tetragonal ordered HgBr$_{0.5}$I$_{0.5}$ in I4mm, #107 by DFT (LDA) → average electron effective mass 0.23 m_e
hexagonal manganese(II) telluride (MnTe) in P6$_3$/mmc, #194, +3% biaxial strain in the (11-20) plane, other dimensions held by DFT-PBE → average Fermi velocity 3.150 10⁵ m/s, max. atomic spin moment m$_s$ 3.949 μB; vs experiment: MnTe (P63/mmc): ordered moment = 4.62 μB (for Mn, at 2 K, by neutron diffraction, on a single crystal)